Simulation summary

We ran DFT-HSE06 on CsFrH2Pt (P4/nmm) (superlattice, 4/4 stacking) and found that its density is 6.626 g/cm³, its mean distance to the nearest neighbour is 2.281 Å, its lattice constant a is 4.528 Å, its lattice constant c is 27.04 Å, its mean distance from Fr to its 5 nearest neighbours is 3.223 Å and its mean distance from Cs to its 5 nearest neighbours is 3.208 Å. We ran DFT-r2SCAN on CaCuAuSn2 (P2/c) (2 + 2 superlattice) and found that its density is 7.821 g/cm³, its mean distance to the nearest neighbour is 2.739 Å, its lattice constant a is 4.944 Å, its lattice constant b is 8.765 Å, its lattice constant c is 11.13 Å and its β of the conventional cell is 108.7 °. We ran r2SCAN+rVV10 on NiRhTa2 (P2/m) (superlattice, 2/2 stacking) and found that its energy of formation is -0.29 eV/atom. When AuCdTi2 (Pmm2) (superlattice, 3/3 stacking) is calculated with MACE-MPA-0 (machine-learned potential), the volume is 17.7 Å³/atom. We ran DFT-PBEsol on CuAl4 (C2/m) and found that its volume is 15.1 Å³/atom. We ran optB88-vdW on ordered CaMg0.75Cd0.25 (Im-3m) and found that its density of states within about 0.4 eV of the Fermi level is 0.825 states/eV per atom. Measurements on S2Si (Ibam) find a formation enthalpy of -250 kJ/mol (298 K, thermochemical tables). When tetragonal S2Si is calculated with DFT-PBEsol, the energy of formation is -0.67 eV/atom. We ran N12 on BiInTe2 (R-3m) and found that its bulk modulus is 30 GPa. When CsTmO2 (R-3m) is calculated with DFT-r2SCAN, the net moment is 0.50 μB/atom. We ran WC on CoIn4Rh (Pmmm) (superlattice, 2/2 stacking) and found that its density of states within about 0.4 eV of the Fermi level is 0.594 states/eV per atom. When Hf2IrPdSi2 (P21/c) (2 + 2 superlattice) is calculated with PET-OMAD-S (machine-learned potential), the bulk modulus is 184 GPa. We ran r2SCAN-L on CCuNSe (P6_3mc) and found that its volume is 19.8 Å³/atom. When YCoFeSiGe (Pmn21) (2 + 2 superlattice) is calculated with DFT-r2SCAN, the mean distance from Si to its 5 nearest neighbours is 2.318 Å. When CoIr3NiPt (Pm) (superlattice, 1/1 stacking) is calculated with DFT-r2SCAN, the net moment is 0.55 μB/atom. We ran DFT-PBEsol on Ir10TaTi (Pmmm) (superlattice, 1/1 stacking) and found that its density of states within about 0.4 eV of the Fermi level is 0.745 states/eV per atom. In the lab, CdO (Fm-3m) shows a density of 8.2 g/cm³ (rock-salt) and a = 4.695 Å (rock salt, X-ray diffraction). We ran r2SCAN+D3(BJ) on CdO (Fm-3m) and found that its density is 8.181 g/cm³, its mean distance to the nearest neighbour is 2.353 Å, its lattice constant a is 4.706 Å and its mean distance from Cd to its 2 nearest neighbours is 2.353 Å.